{"formula": "tetragonal Ge5SiN8", "sg": "I-4", "case": "+1% biaxial strain in the (001) plane", "xc": "HSE06@PBE", "calculated Eg [eV]": 3.42}
{"formula": "hexagonal AlInCu2Fe2", "sg": "P-6m2", "xc": "GGA-PBE", "electronic DOS g(EF) [states/eV per atom]": 0.995, "spin polarisation of the electronic states near the Fermi level [%]": -64.57, "max. atomic spin moment ms [μB]": 2.404}
{"formula": "monoclinic Ni2Nb2GeSi3", "sg": "Pm", "xc": "SevenNet-l3i5 (machine-learned potential)", "remark": "doubtful: it relaxed to a cell whose proportions differ from the given one's by over 8%", "E_f [eV per atom]": -0.41}
{"formula": "w-BN", "sg": "P63mc", "case": "+3% biaxial strain in the (0001) plane, other dimensions held", "xc": "GGA-PBEsol", "remark": "without LO-TO splitting", "top zone-centre optical mode [cm^-1]": 1080, "experiment": "unstrained BN (hexagonal, AA' stacking, P63/mmc): highest zone-centre phonon = 1366 cm⁻¹ (Raman spectroscopy)"}
{"formula": "Al2CuSn", "sg": "C2/m", "case": "at 0.5 GPa", "xc": "TPSS", "volume per atom [A^3/atom]": 17.8}
{"formula": "rhombohedral Sn7MgO8", "sg": "R3m", "xc": "GGA-PBEsol", "remark": "doubtful: it includes the strain energy of another functional's geometry", "E_f [eV per atom]": -1.18}
{"formula": "NbB2", "sg": "P6/mmm", "case": "on the lattice of VB2", "xc": "r²SCAN+rVV10", "calculated Eg [eV]": 0.00, "experiment": "unstrained NbB2 (AlB2 type, P6/mmm): band gap = 0 eV (a metal, no gap)"}
{"formula": "rhombohedral B2NP", "sg": "R3m", "case": "-1% biaxial strain in the (0001) plane", "xc": "GGA-PBE", "strain energy [meV/atom]": 2.994, "⟨σ∥⟩ (tension positive) [GPa]": -5.293}
{"formula": "rhombohedral GaAlO3", "sg": "R-3", "xc": "GW (G₀W₀@PBE)", "calculated minimum vertical band gap [eV]": 6.473, "experiment": "GaAlO3 (alloy, R-3c): band gap = 6.45 eV (film, XPS energy-loss onset)"}
{"formula": "tetragonal HgCdTe2", "sg": "P4/mmm", "xc": "MACE-MPA-0 (machine-learned potential)", "shear modulus (VRH average) [GPa]": 15.90, "aggregate Young's modulus Y (VRH) [GPa]": 42.41, "elastic constant C11 [GPa]": 63.16, "elastic constant C12 [GPa]": 35.91, "elastic constant C13 [GPa]": 28.85, "elastic constant C33 [GPa]": 68.75}
{"formula": "thorianite (ThO2)", "xc": "r²SCAN+D3(BJ)-ATM", "remark": "without LO-TO splitting", "top zone-centre optical mode [cm^-1]": 454, "experiment": "highest zone-centre phonon = 466 cm⁻¹ (by Raman spectroscopy, on a single crystal)"}
{"formula": "monoclinic NbZr2Ta3N3", "sg": "Cm", "xc": "GGA-PBEsol", "volume per atom [A^3/atom]": 13.8}